Calculated properties

Task: estimate the DFT-r2SCAN result for Zr4InGe7 (I-4m2, no. 119).
Answer: volume 18.7 Å³/atom

Q: What does DFT-r2SCAN give for Y3Si6N11 (P4bm, no. 100)?
A: The volume is 11.9 Å³/atom.

Task: estimate the r2SCAN+rVV10 result for HfSiAs (P4/nmm, no. 129).
Answer: volume 17.5 Å³/atom

Q: What does DFT-r2SCAN give for BaAgGa6 (P4/mmm, no. 123)?
A: The volume is 21.1 Å³/atom.

Task: estimate the DFT-HSE06 result for InTaO3 (C2/m, no. 12).
Answer: volume 17.5 Å³/atom

Task: estimate the DFT-r2SCAN result for Zr2PbSi3 (Pmmn, no. 59).
Answer: volume 19.1 Å³/atom

Task: estimate the DFT-r2SCAN result for Ca2AlGe3 (Pnma, no. 62).
Answer: volume 22.9 Å³/atom

Q: What does r2SCAN+U give for YbCuW2O8 (P2/c)?
A: The volume is 12.2 Å³/atom.
Experimentally, YbCuW2O8 (P2/c) has a volume of 12.07 Å³/atom (diffraction).

Task: estimate the DFT-r2SCAN result for CuHg2InS4 (I-42m, no. 121).
Answer: volume 23.5 Å³/atom

Task: estimate the DFT-r2SCAN result for Ag2HgSnSe2S2 (C2).
Answer: volume 26.4 Å³/atom

Q: What does DFT-r2SCAN give for Fe6Si2B (P-62m, no. 189)?
A: The volume is 10.7 Å³/atom.

Task: estimate the DFT-r2SCAN result for HfZrC (C2/m).
Answer: volume 16.8 Å³/atom

Task: estimate the DFT-r2SCAN result for Ba5As3O (I4/mcm, no. 140).
Answer: volume 33.0 Å³/atom

Q: What does r2SCAN+rVV10 give for LaIr3 (R-3m, no. 166)?
A: The volume is 18.3 Å³/atom.

Q: What does DFT-r2SCAN give for GeMo2O8 (P2/c, no. 13)?
A: The volume is 11.2 Å³/atom.

Q: What does r2SCAN+rVV10 give for SrGeOSe2 (P212121)?
A: The volume is 24.1 Å³/atom.

Task: estimate the DFT-r2SCAN result for Rb2Zn2O3 (P21/c, no. 14).
Answer: volume 15.9 Å³/atom

Q: What does r2SCAN+U give for MnCrF5 (C2/c)?
A: The volume is 12.9 Å³/atom.
Experimentally, it has a volume of 13.26 Å³/atom (diffraction).

Task: estimate the DFT-r2SCAN result for YPt8P2 (C2/m).
Answer: volume 16.2 Å³/atom

Task: estimate the DFT-r2SCAN result for Sc3PdGa3 (Cmcm, no. 63).
Answer: volume 18.8 Å³/atom

Task: estimate the r2SCAN+rVV10 result for Sc4Se3S (Cmmm).
Answer: volume 19.5 Å³/atom

Q: What does rev-vdW-DF2 give for Cs2Sr(CO3)2 (R-3m, no. 166)?
A: The volume is 17.1 Å³/atom.

Task: estimate the r2SCAN+rVV10 result for ordered InSb0.25P0.75 (Amm2, no. 38).
Answer: volume 27.6 Å³/atom

Task: estimate the r2SCAN+rVV10 result for Tl2TiO3 (Pnma, no. 62).
Answer: volume 18.6 Å³/atom